Calculated properties

With r2SCAN+rVV10, we obtain for CdCsErTe3 in Cmcm a bulk modulus B of 23 GPa.
With HSE06 hybrid DFT, we obtain for BaLiN in Pnma a calculated minimum direct band gap of 1.31 eV.
With r2SCAN meta-GGA, we obtain for ordered ZnSe0.8S0.2 in R3m an atomic volume of 22.1 Å3/atom.
With r2SCAN+U, we obtain for Cu16Cd7GaO32 in C2 (no spin) an E_form of -0.86 eV atom⁻¹.
With r2SCAN+rVV10, we obtain for Rb3TlAu6Se5 in P31m a net magnetic moment μ of 0.00 Bohr magnetons per atom.
Calculations on cubic NiP2 in Pa-3 with r2SCAN meta-GGA yield an atomic volume of 13.4 Å3/atom. As measured, NiP2 (C2/c) has a volume of 14.59 Å³/atom (diffraction).
Calculations on CuNb2 in I4/mmm with r2SCAN meta-GGA yield a bulk modulus B of 176 GPa.
With r2SCAN meta-GGA, we obtain for kullerudite (NiSe2) an E_form of -0.32 eV atom⁻¹. When NiSe2 (Pa-3) is measured, the formation enthalpy is -0.399 eV/atom (298.15 K, direct reaction calorimetry).